First-principles data

## Li2Mn3SeO8 (R-3m)
PBE+U results
lattice parameter a: 6.023 angstrom
cell parameter along the c axis: 15.03 angstrom

## Mo (Im-3m)
DFT (r2SCAN) results
density of states within about 0.2 eV of the Fermi energy: 0.567 states/eV per atom
Fermi velocity averaged over the Fermi surface: 8.304 10⁵ m/s

## orthorhombic MgCdZnO3 (Imm2), +1.5% uniaxial strain parallel to [100]
DFT (PBE) results
remark: doubtful
static k value: 10

## HfTa2C3 (P-3m1)
AM05 results
density of states within about 0.2 eV of the Fermi energy: 0.272 states/eV per atom

## orthorhombic Pd3Nb2S8 (Pbam), (001) plane strained biaxially by -0.75%
DFT (PBE) results
strain energy Es: 0.336 meV/atom
average of the two in-plane principal stresses (tension taken as positive): -0.369 GPa

## trigonal Hg6SeS2Te3 (P31m)
PET-OMat-S (machine-learned potential) results
elastic tensor component C44: 10.11 GPa
VRH Poisson's ratio: 0.356
longitudinal wave velocity of the polycrystalline aggregate: 2.732 km s⁻¹
isotropic aggregate VS: 1.291 km s⁻¹
Debye characteristic temperature from elastic data: 135.5 K

## Mo3Ru6Co (P3m1)
DFT (r2SCAN) results
magnetic moment per atom: 0.2 μB/atom

## InCu7O4 (C2/m), -1% biaxial strain in the (001) plane
DFT (PBEsol) results
calculated electronic band gap: 0.2 eV

## TaN (P-62m), +1.5% biaxial strain in the (10-10) plane
DFT (PBEsol) results
calculated electronic band gap: 0.0 eV
lab value: unstrained TaN (ε, hexagonal, P-62m): band gap 0 eV (a metal, no gap)

## rhombohedral InGa2AlO6 (R3), (0001) plane strained biaxially by -1.5%
PBE+D3 results
remark: doubtful
hole effective mass mh* harmonically averaged over directions: 2.354 m_0

## tetragonal Sr2ZrTiO6 (I4/m), +1% [001] uniaxial strain, lateral dimensions fixed
r2SCAN+D3(BJ)-ATM results
orientationally averaged electronic relative permittivity εr,∞: 4.850
zero-frequency electronic refractive index (directional average): 2.202
optical birefringence (extraordinary minus ordinary): 0.008

## monoclinic KNaCr2Se4 (C2/m), collinear AFM, moments changing sign from one (001) plane to the next
optB86b-vdW+U results
remark: doubtful: it includes the strain energy of another functional's geometry
energy relative to the FM-initialized state: 66.69 meV per Cr atom

## orthorhombic silicon disulfide, -2.25% [010] uniaxial strain, lateral dimensions fixed
DFT (r2SCAN) results
calculated electronic band gap: 2.9 eV

## tetragonal BaMnSb2 (I4/mmm)
DFT (PBEsol) results
average volume per atom: 29 Å³/atom
lab value: volume 31.22 Å³/atom (diffraction)

## tetragonal ZnSiSb2 (P4/mmm)
DFT (PBEsol) results
lattice parameter a: 3.534 angstrom
cell parameter along the c axis: 6.685 angstrom
crystallographic density Dx: 6.702 g cm⁻³
average nearest-neighbor distance: 2.989 angstrom

## trigonal Ge2SbAlTe5 (P3m1)
rev-vdW-DF2 results
average volume per atom: 28 Å³/atom

## Nb2Cr2CN (P4mm)
PET-OMat-S (machine-learned potential) results
isotropic shear modulus μ (Hill approximation): 135.9 GPa
Hill-averaged Young's modulus: 345.6 GPa
elastic tensor component C11: 405.4 GPa
elastic tensor component C12: 210.9 GPa
elastic tensor component C13: 145.1 GPa
elastic tensor component C33: 458.4 GPa

## tetragonal germanium ditelluride (GeTe2) (P4_2/mnm)
LAK results
calculated electronic band gap: 0.0 eV
lab value: GeTe2 (cubic): optical gap 0.7 eV (film, annealed at 200 °C, crystallised, some Te-Te bonds, Tauc plot)

## tetragonal Sn2NbTiO6 (I4mm)
DFT (PBEsol) results
remark: doubtful
cell parameter along the c axis: 8.302 angstrom
average of the 5 shortest interatomic distances from the Nb site: 1.980 angstrom

## monoclinic ScAlN2 (C2/m), -2% uniaxial strain parallel to [001]
DFT (PBE) results
average volume per atom: 10 Å³/atom

## fluorite MgF2 (Fm-3m)
rSCAN results
lowest zone-centre optic mode frequency (negative when imaginary): 268.7 cm⁻¹

## monoclinic GaAlO3 (Cm)
WC results
hole effective mass mh* harmonically averaged over directions: 3.378 m_0

## tetragonal Ga2AsBi (P-4m2)
DFT (PBEsol) results
E − E(P3m1): -19.44 meV/atom

## zinc blende gallium(III) phosphide (F-43m)
B3LYP results
calculated Eg (direct): 2.984 eV
lab value: smallest direct gap 2.88 eV (0 K, optical absorption)